Computed values

SiGe [Pmma] by optB86b-vdW → calculated smallest direct gap 0.587 eV
chalcopyrite copper aluminium diselenide(110) surface, 10.0 Å film by RPBE → IP 5.15 eV
In₂NP(110) surface [Pmc2₁], 13.3 Å film by r²SCAN+D4 (remark: doubtful: it includes the strain energy of another functional's geometry) → surface energy 0.83 J m⁻²
Si₅Ge₃ [P-43m] by DFT-PBE → calculated density 3.456 g/cm3, mean nearest-neighbor separation 2.395 angstrom, cell length a 5.563 angstrom, mean separation ⟨d⟩ between germanium and its 4 closest neighbors 2.418 angstrom, mean separation ⟨d⟩ between silicon and its 4 closest neighbors 2.403 angstrom
MgTa₂O₆ (magnesium tantalate) [P4₂/mnm], (001) facet, 18.4 Å film by PBE0@PBE → calculated smallest direct gap 5.396 eV; vs experimental value: bulk MgTa2O6 (P42/mnm): band gap = 4.28 eV (absorption edge in optical transmission)
MnZn(110) surface [Pm-3m], 10.4 Å film by DFT-PBEsol → vacuum work function 4.76 eV
Mn₂Sb (dimanganese antimonide) [P4/nmm], (100) facet, 7.7 Å film by DFT-PBEsol (remark: not the ground state) → surface energy 1.37 J m⁻²
α-cadmium sulphate(100) surface, 9.9 Å film by PW91 → EA 4.93 eV
Ba₂Pt₃O₈ [R-3m] by SevenNet-0 (machine-learned potential) → second-order elastic constant C44 14.85 GPa, max. Γ phonon freq. (computed cell) 560.5 cm^-1, ν_VRH 0.400, isotropic aggregate VP 3.888 km/s, transverse wave speed cT in a polycrystalline solid 1.588 km/s, θD^el 212.2 K
InGaSSe [Cm], 2D form, 2 layers by PBE0@PBE (remark: doubtful) → IP 6.39 eV
orthorhombic CaCl2 [Pnnm] by DFT-PBEsol → calculated band gap Eg 5.38 eV; vs experimental value: band gap = 10.5 eV (single crystal, XPS and quantum yield)
WMo₃Se₈ [Pmm2], neutral point defect Se_Mo (site 2 of 3), 24-atom cell by DFT-HSE06 (remark: doubtful) → total magnetic moment per cell 0.500 Bohr magnetons, maximum site-projected spin moment 0.233 Bohr magnetons
Hf3TiO8 [P-43m] by DFT-PBE → atomic volume 10.9 Å³ per atom
In4GaP5 [R3m] by r²SCAN+D3(BJ)-ATM → hole effective mass mh* harmonically averaged over directions 0.185 mₑ
MgTiO3 [C2/m], (100) surface, 6.3 Å film by DFT-PBE → calculated smallest direct gap 4.195 eV; vs experimental value: bulk MgTiO3 (geikielite, R-3): band gap = 3.7 eV
Cd₂ZnTe₃ [Pm] by DFT-r2SCAN → atomic volume 32.9 Å³ per atom
Hf₆CN₃ [Pm], point defect Zr_Hf (site 1 of 6), 8.33% Zr by DFT-r2SCAN → cell length a 5.582 angstrom, b-axis lattice constant 3.224 angstrom, lattice constant c 8.021 angstrom, mean dopant-site bond length (CN = 3) 2.320 angstrom, ΔV_atom/V_atom 0.462 %
In₅GaSe₄S₂ [Cm], 2D form, 1 layer by HSE06@PBE → calculated smallest direct gap 2.420 eV
MgZnO₂(11-20) surface [P3m1], 9.9 Å film by DFT-PBE → EA 3.73 eV
K₂Sn₂CTe [P3m1] by PET-OMat-S (machine-learned potential) → bulk modulus 22 GPa
Na₄SrCaV₈O₂₄ [P422] by DFT-PBEsol → Na₂SrV₄O₁₂–Na₂CaV₄O₁₂ mixing energy (P4/nbm endmembers as reference) 0.808 meV atom⁻¹
HfTiAg [I4mm] by PET-OMat-S (machine-learned potential) → lowest Γ-point phonon frequency excluding acoustic modes (imaginary reported as negative) 102.8 cm^-1
rhombohedral indium monoselenide by PET-OMAD-S+D3(BJ) (machine-learned potential) → atomic volume 27.3 Å³ per atom
Mo (molybdenum), (110) facet, 11.2 Å film by DFT-PBEsol (remark: doubtful: it includes the strain energy of another functional's geometry) → surface energy 3.15 J m⁻²; vs experimental value: Mo (bcc, Im-3m): mean surface energy = 2.2 J/m²
SnSSe [C2/m], 2D form, 1 layer by PBE+D3 → IP 6.19 eV
α-quartz SiO2 [P3121], B substituting for Si, 11.1% B by DFT-PBE → cell length a 4.946 angstrom, lattice constant c 5.445 angstrom, mean dopant-site bond length (CN = 4) 1.471 angstrom, ΔV_atom/V_atom -3.619 %
Cu2ZnSnS2Se2 [Fmm2], neutral S vacancy, 32-atom cell, from the pure elements by PBE+D3 (remark: doubtful: it includes the strain energy of another functional's geometry) → energy of formation 2.19 eV
Sc₃AlN₄(11-20) surface [R-3m], 7.8 Å film by SCAN (remark: doubtful: it includes the strain energy of another functional's geometry) → surface energy 2.94 J m⁻²
MgTiAgTl, (110)-oriented film, about 10 Å thick, with Pb for the outermost Tl by optB88-vdW → magnetic moment 0.03 μ_B/atom
Pt₂Se₃Te [P3m1], point defect I_Se (site 2 of 3), 8.33% I by r²SCAN+D3(BJ) → cell length a 3.842 angstrom, lattice constant c 10.39 angstrom, mean dopant-site bond length (CN = 3) 2.743 angstrom, ΔV_atom/V_atom 2.529 %
Pb3S2Se [P-3m1], (10-10) surface, 3.7 Å film by RPBE → EA 3.41 eV
NaTiNBr [R3m], point defect S_Br, 25% S by DFT-PBE → N(E) within ~0.4 eV of EF 0.489 states/eV per atom, spin polarisation of the electronic states near the Fermi level 27.24 %, total magnetic moment per cell 1.691 Bohr magnetons, maximum site-projected spin moment 0.428 Bohr magnetons